1. HoNi₂Ge₂ (#139): r2SCAN meta-GGA mean atomic volume 15.7 Å3/atom
2. CoMnS$_2$ (Pmc2$_1$): r2SCAN meta-GGA mean atomic volume 19.6 Å3/atom
3. CsMnBr$_3$ (P6$_3$/mmc): r2SCAN+U+rVV10 mean atomic volume 32.1 Å3/atom [experiment: volume = 32.76 Å³/atom (diffraction)]
4. PrCuBi$_2$ (P4/nmm): r2SCAN meta-GGA mean atomic volume 26.2 Å3/atom